Within r2SCAN+D4, a ZrOTe(0 0 1) slab in P4/nmm, tetragonal is found to have a surface energy per unit area of 0.13 J m⁻².
InLiS$_{2}$ in Pna2$_{1}$, orthorhombic was studied in r2SCAN, where its electronic dielectric permittivity ε$_{el}$ (r2SCAN meta-GGA) equals 4.58.
TiMnO$_{3}$-I (face: (0 0 1)) was studied in r2SCAN, where its γ_(001) for the most stable termination equals 0.92 J m⁻².
a Ga$_{2}$Mg$_{4}$Ca(2 1 1) slab in P4$_{2}$/mnm, tetragonal was studied in RPBE, where its ΔE_Cl (RPBE) equals -2.148 eV.
Within r2SCAN, Mo in dilute solid solution in Co$_{2}$FeMn in P4/mmm, tetragonal is found to have a solution energy of Mo of 0.14 eV, a Mo dissolution enthalpy under solute-saturated conditions of 0.14 eV and a relaxation volume of the Mo solute of 6.6 Å3.
Within r2SCAN+U+rVV10, Mn$_{7}$PbBa$_{16}$I$_{48}$ in P-1, triclinic is found to have a formation energy per atom of -1.67 eV atom⁻¹.
an InHg$_{2}$AgSe$_{4}$(0 1 0) slab in Cm, monoclinic was studied in r2SCAN+rVV10, where its surface energy per unit area equals 0.34 J m⁻².
Within r2SCAN, against HSE06's band edges, an interstitial iron atom in alpha-WSnO$_{4}$ is found to have a donor ionisation energy (E$_{C}$ − E$_{D}$) of 0.40 eV and a deepest defect level measured from the nearest band edge of 0.76 eV.
WUC$_{2}$ in Pnma, orthorhombic was studied in r2SCAN, where its largest site-resolved magnetic moment equals 1.01 μ_B, its magnetic polarization J equals 0.00 T, its absolute spin polarisation at the Fermi level equals 0.00 % and its FM stabilisation energy against the most favourable competing order equals -6 meV per magnetic atom.
Ta$_{44}$MgB$_{90}$ in C2/m, monoclinic was studied in r2SCAN, where its net magnetic moment μ equals 0.00 μB/atom.
Within r2SCAN, a La$_{4}$N$_{3}$F(0 1 0) slab in Cmmm, orthorhombic (remark: on the LaN side of (010), next to La and N) is found to have a r2SCAN dissociative adsorption energy of H$_{2}$ (adjacent fragments) of -0.75 eV.
ordered CdTe$_{0.2}$Se$_{0.8}$ in R3m, rhombohedral was studied in G0W0 with spin-orbit coupling, where its calculated band gap E$_{g}$ equals 0.81 eV. Measurements on CdTe0.2Se0.8 (alloy, P63mc) find a band gap of 1.56 eV (film, optical absorption).
AlGa$_{7}$Bi$_{24}$O$_{48}$ in Cm, monoclinic was studied in r2SCANh, where its volume equals 15.5 A^3/atom.
Within r2SCAN, a CsCl-type ZnLu(1 1 0) slab is found to have a surface energy per unit area of 1.34 J m⁻².
Within r2SCAN+D4, Y$_{3}$C in Immm, orthorhombic is found to have a ρ of 4.48 g/cc, an energy relative to the most stable decomposition products of 51 meV atom⁻¹ and a DOS at the Fermi level of 0.65 per eV per atom.
ZnTl$_{2}$GeTe$_{4}$ in I-42m, tetragonal was studied in r2SCAN, where its electronic dielectric permittivity ε$_{el}$ (r2SCAN meta-GGA) equals 11.59.
Within r2SCAN, Bi$_{2}$LaLi in P4/nmm, tetragonal is found to have a shear modulus of 25 GPa and a Young modulus of 62 GPa.
Within r2SCAN, ZrMnCuS$_{4}$ in Imma, orthorhombic is found to have a ρ of 4.17 g/cc, an energy relative to the most stable decomposition products of 11 meV atom⁻¹, a cohesive energy E$_{c}$ of 4.69 eV atom⁻¹ and a DOS at the Fermi level of 0.27 per eV per atom.
Within HSE06 (on a learned potential's structures, which DFT didn't relax again where its forces were small, with any size correction from that potential's own relaxations, and in HSE06's lattice), MnSn(BO3)2 in R-3 (remark: here with no correction for the supercell's size) is found to have a copper interstitial migration energy along the most favorable pathway (HSE06) of 0.155 eV.
CuRu$_{2}$Ni$_{2}$LiSi$_{2}$ in P-4m2, tetragonal was studied in r2SCAN, where its bulk modulus B equals 214 GPa.
Bi$_{3}$Y$_{12}$SbO$_{28}$ in C2/m, monoclinic was studied in r2SCANh, where its net magnetic moment μ equals 0.00 μB/atom.
Within r2SCAN, MgLiBO$_{3}$ in C2/c, monoclinic is found to have a formation energy per atom of -2.72 eV atom⁻¹.
Within r2SCAN+rVV10, Zn$_{2}$Sr$_{2}$As$_{3}$ in C2/m, monoclinic is found to have an electron effective mass m* of 0.29 m_0.
Within B3LYP, Sn$_{15}$TiO$_{32}$ in Fmmm, orthorhombic is found to have a calculated band gap E$_{g}$ of 3.11 eV.
BaIrIn2 in Cmcm was studied in r2SCAN, where its volume equals 26.3 A^3/atom. As measured, it has a volume of 25.71 Å³/atom (diffraction).
Cl in dilute solid solution in Ta$_{3}$ZrC$_{4}$ in I4/mmm, tetragonal was studied in r2SCAN, where its solution energy of Cl on the C site equals 1.71 eV, its solution energy of Cl on the C site at saturation equals 4.02 eV and its volume change per Cl atom substituting for C equals 12.5 Å3.
Pd$_{3}$Cs$_{2}$S$_{4}$ in Fmmm, orthorhombic was studied in r2SCAN+rVV10, where its net magnetic moment μ equals 0.00 μB/atom.
Within r2SCAN+rVV10, Nd5AlSe4 in I4/m, No. 87 (remark: 4f levels left out) is found to have a calculated band gap E$_{g}$ of 0.00 eV.
Within r2SCAN, TiMgN$_{2}$ in I4$_{1}$/amd, tetragonal is found to have a shear modulus of 173 GPa and a Young modulus of 415 GPa.
Within r2SCAN, Mn13Fe2 in P-1 is found to have a ρ of 6.48 g/cc, an energy relative to the most stable decomposition products of 40 meV atom⁻¹, a cohesive energy E$_{c}$ of 3.38 eV atom⁻¹ and a DOS at the Fermi level of 0.56 per eV per atom.
Within r2SCAN, InNi$_{2}$Nd$_{2}$ in P4/mbm, tetragonal is found to have a volume of 21.5 A^3/atom.
1T-NbS$_{2}$ in P-3m1, trigonal was studied in r2SCAN, where its ρ equals 4.27 g/cc, its energy relative to the most stable decomposition products equals 44 meV atom⁻¹, its cohesive energy E$_{c}$ equals 5.28 eV atom⁻¹ and its DOS at the Fermi level equals 0.67 per eV per atom. Measurements on NbS2 (phase not stated) find a cohesive energy of 5.68 eV per atom. Measurements on NbS2 (rhombohedral, R3m) find a density of 4.4 g/cm³ (298 K).